First-principles data

## CoCuLa<sub>2</sub>Sb<sub>4</sub> in P-4m2, no. 115
PET-OMat-S (machine-learned potential) results
C44: 22.79 GPa

## praseodymium oxychloride (PrOCl) in P4/nmm, no. 129, biaxial ε<sub>∥</sub> = +3%, (001) plane
LDA results
V/N: 17.6 A^3/atom
experiment: unstrained PrOCl (P4/nmm): volume 18.63 Å³/atom (diffraction)

## Mo<sub>3</sub>S<sub>6</sub>Se<sub>2</sub>W in Pm, no. 6, +1% [010] uniaxial strain, lateral dimensions fixed
GFN1-xTB (tight binding) results
remark: doubtful: it relaxed to a cell whose proportions differ from the given one's by over 8%
computed direct band gap: 1.254 eV

## β-tetraphosphorus pentasulfide, ε_[001] = +0.75%, uniaxial
PBE0 results
computed direct band gap: 4.098 eV

## In4GaPSb4 in Cm, -1% biaxial strain in the (010) plane
r²SCAN results
V/N: 31.4 A^3/atom

## ZnSnO2 in P4mm
rev-vdW-DF2 results
average electron effective mass: 0.34 mₑ

## CHf<sub>2</sub>Mo<sub>2</sub>N in Cmmm, no. 65, biaxial ε<sub>∥</sub> = +3%, (010) plane
PBEsol results
cell length a: 7.182 angstrom
unit-cell parameter b: 7.416 angstrom
cell parameter along the c axis: 3.205 angstrom
density: 11.19 g/cc
average nearest-neighbor distance ⟨d<sub>NN</sub>⟩: 2.168 angstrom
minimum first-shell distance around Mo: 2.150 angstrom

## ordered Zr<sub>0.25</sub>Ti<sub>0.75</sub>O<sub>2</sub> in P2, no. 3
PBE results
computed bandgap: 2.77 eV

## Ag<sub>3</sub>I<sub>2</sub>Na<sub>3</sub>O<sub>2</sub> in P-4m2, no. 115, biaxial ε<sub>∥</sub> = +2%, (001) plane
PBEsol results
remark: doubtful
hole effective mass (harmonic mean over directions): 1.258 mₑ

## CN<sub>3</sub>Nb<sub>2</sub>Ti<sub>2</sub> in Cmmm, no. 65, ε_[001] = -0.75%, uniaxial
PBE results
D(E) averaged from about 0.2 eV below to about 0.2 eV above E<sub>F</sub>: 0.400 states/eV per atom
elastic strain energy: 0.787 meV atom⁻¹
uniaxial tensile stress (negative in compression): -3.007 GPa

## As<sub>4</sub>Cs<sub>4</sub>GaV in I222, no. 23, biaxial ε<sub>∥</sub> = -1.2%, (010) plane
PBEsol results
V/N: 34.4 A^3/atom

## Al<sub>2</sub>As<sub>5</sub>Ga<sub>2</sub>In in Cm, no. 8, biaxial ε<sub>∥</sub> = +2%, (001) plane
r²SCAN results
V/N: 24.4 A^3/atom

## Ge<sub>2</sub>NbSi<sub>2</sub>Ti in C2, no. 5
optB88-vdW results
V/N: 15.8 A^3/atom

## manganese disulfide (MnS<sub>2</sub>) in Pnma, no. 62
PBEsol results
magnetic moment: 0.00 μ_B/atom

## Ba<sub>2</sub>O<sub>6</sub>TiZr in Amm2, no. 38
PBE results
average electron effective mass: 0.64 mₑ

## C<sub>6</sub>Co<sub>20</sub>Ti<sub>3</sub> in Fm-3m, no. 225
PBE results
highest spin magnetic moment among all atomic sites: 1.070 μ_B